DFT results

In experiments on C7H5Br2NO2 (P-1), a = 4.259, b = 8.674, c = 12.083 Å (single crystal, 293 K, single-crystal X-ray diffraction, on the paper's own axes). At the r2SCAN+D3(BJ) level, C<sub>7</sub>H<sub>5</sub>Br<sub>2</sub>NO<sub>2</sub> [P-1, No. 2] (-1.5% axial strain in the [001] direction) shows a length of lattice vector a of 4.358 Å, a b lattice parameter of 8.676 Å, a lattice constant c of 11.52 Å, a crystal density of 2.399 g/cm³, an average nearest-neighbour interatomic distance of 1.238 Å and a shortest center-to-vertex distance in the Br coordination polyhedron of 1.891 Å.
At the HSE06 level, GeSi<sub>5</sub> [P2/c, No. 13] (biaxial ε<sub>∥</sub> = +2%, (001) plane) shows a length of lattice vector a of 5.585 Å, a b lattice parameter of 5.585 Å, a lattice constant c of 8.560 Å, a crystal density of 2.803 g/cm³, an average nearest-neighbour interatomic distance of 2.383 Å and a shortest center-to-vertex distance in the Ge coordination polyhedron of 2.416 Å.